First-principles data

PET-OMat-S (machine-learned potential) predicts that Ga3AlAs3Sb (P3m1) (+1.2% biaxial strain in the (10-10) plane) has a volume of 25.9 Å³ per atom.
PET-OMAD-S (machine-learned potential) gives CuPt-ordered InAlP2 (-4.5% biaxial strain in the (0001) plane) a volume of 21.4 Å³ per atom.
MACE-MPA-0 (machine-learned potential) predicts that SnSiO4 (I41md) has a volume of 10.3 Å³ per atom.
DFT (PBEsol) predicts that LaLuAl2O6 (R32) (+2.4% biaxial strain in the (0001) plane) has a volume of 10.7 Å³ per atom.
PET-OMat-S (machine-learned potential) gives In6As5Sb (P3m1, no. 156) (-1.5% biaxial strain in the (11-20) plane) a volume of 30.2 Å³ per atom.
PBE+D3(BJ) predicts that TaW2MoSe8 (Pmm2, no. 25) (-2% biaxial strain in the (010) plane) has a volume of 19.5 Å³ per atom.
r2SCAN meta-GGA predicts that AgCu2Sn (P-6m2, no. 187) (-1.6% biaxial strain in the (0001) plane) has a volume of 17.5 Å³ per atom.
DFT (PBEsol) predicts that SrCo2Ge2 (I4/mmm, no. 139) has a volume of 16.9 Å³ per atom.
PET-MAD-S 1.6 (machine-learned potential) gives Ba2SrTi3O9 (Pm) (+0.8% biaxial strain in the (001) plane) a volume of 12.7 Å³ per atom.
r2SCAN meta-GGA gives Al2AgCu (P-6m2, no. 187) a volume of 15.0 Å³ per atom.
r2SCAN meta-GGA predicts that spinel LiTi2O4 (Fd-3m) has a volume of 10.6 Å³ per atom. In experiments on it, the volume is 10.55 Å³/atom (diffraction).
MACE-MPA-0 (machine-learned potential) predicts that InGaO3 (Cm, no. 8) (+1.5% biaxial strain in the (100) plane) has a volume of 12.6 Å³ per atom. Experiment gives unstrained InGaO3 (P63/mmc) a volume of 11.42 Å³/atom (diffraction).
PET-OMat-S (machine-learned potential) predicts that TaWRu (P3m1, no. 156) has a volume of 16.3 Å³ per atom.
r2SCAN meta-GGA gives niobium arsenide (I41md, no. 109) a volume of 17.6 Å³ per atom. Measurements on NbAs (I41md) find a volume of 17.39 Å³/atom (diffraction).
DFT-LDA gives AuCu5Cl6 (P3m1, no. 156) a volume of 18.7 Å³ per atom.
MS2 gives potassium fluoride (Fm-3m, no. 225) a volume of 18.8 Å³ per atom. In experiments on KF (Fm-3m), the volume is 19.11 Å³/atom (diffraction).
r2SCAN+rVV10 gives Mo2S3Se (P3m1) a volume of 18.7 Å³ per atom.
PET-OMat-S (machine-learned potential) predicts that IrPtGeSi (Pmn21, no. 31) has a volume of 15.6 Å³ per atom.
PET-MAD-S 1.6 (machine-learned potential) predicts that CoNiSi4 (R-3m, no. 166) (-1.6% biaxial strain in the (0001) plane) has a volume of 12.4 Å³ per atom.
PET-OMAD-S (machine-learned potential) gives beta-tungsten diphosphide a volume of 14.5 Å³ per atom. In experiments on it, the volume is 14.64 Å³/atom (diffraction).
MACE-MPA-0+D3(BJ) (machine-learned potential) predicts that Hg4CdTe5 (Imm2, no. 44) has a volume of 35.3 Å³ per atom.
DFT (PBE) predicts that SrPbTi2O6 (P4mm, no. 99) (at 7.5 GPa) has a volume of 12.0 Å³ per atom.
PET-MAD-S 1.6+D3(BJ) (machine-learned potential) gives sellaite (magnesium fluoride) (-1% biaxial strain in the (001) plane) a volume of 10.6 Å³ per atom. In experiments on unstrained MgF2 (P42/mnm), the volume is 10.73 Å³/atom (diffraction).
DFT (PBE) predicts that Tl5AgSe3 (P-62m, no. 189) has a volume of 32.8 Å³ per atom.